DFT results

- CuPt-ordered Ga2PAs (R3m), +1% biaxial strain in the (0001) plane, other dimensions held: HSE06 calculated band gap 1.7 eV; vs observed: unstrained Ga2PAs (alloy, F-43m): band gap = 2.0 eV (300 K)
- ordered MgZn<sub>0.5</sub>Cd<sub>0.5</sub>SnO<sub>4</sub> (#44): r²SCAN calculated band gap 2.4 eV